Computed values

## Rb₂Cu₂TiS₄ (P4₂/mcm, No. 132), +1% equibiaxial strain in (001)
TPSS results
computed band gap: 1.8 eV
measured: unstrained Rb2Cu2TiS4 (P42/mcm): band gap = 2.19 eV (optical absorption)

## RbPaF₆ (Cmme, No. 67), external pressure of 5 GPa
DFT (LDA) results
computed band gap: 4.1 eV

## MgMo₅Se₈ (F-43m, No. 216)
B1WC results
computed band gap: 0.9 eV

## CoAu₃ (I4/mmm, No. 139)
DFT-HSE06 results
remark: not the ground state
computed band gap: 0.0 eV

## β-TaNO, external pressure of 10 GPa
DFT-r2SCAN results
computed band gap: 2.3 eV
measured: TaNO (P21/c) at ambient pressure: band gap = 2.5 eV (approximate value)

## Ca₂SnZnO₄ (P2/m, No. 10), external pressure of 16 GPa
DFT-HSE06 results
computed band gap: 1.5 eV

## Zr₃C₂ (P4/mbm, No. 127)
DFT-PBEsol results
computed band gap: 0.0 eV

## orthorhombic TiPd martensite, -1% uniaxial strain parallel to [001]
r2SCAN+SOC results
computed band gap: 0.0 eV